| compound | symmetry | functional | average volume per atom [Å³ per atom] | observed |
|---|---|---|---|---|
| rhombohedral Ca3Ni7Si2 | #166 | MACE-MPA-0 (machine-learned potential) | 15.0 | - |
| V4Pd | Fmmm | PBEsol | 13.3 | - |
| KIrS2 | P-3m1 | PET-MAD-S 1.6 (machine-learned potential) | 20.3 | - |
| K2OsBr6 | C2/m | r²SCAN | 31.2 | K2OsBr6 (Fm-3m): volume = 30.35 Å³/atom (diffraction) |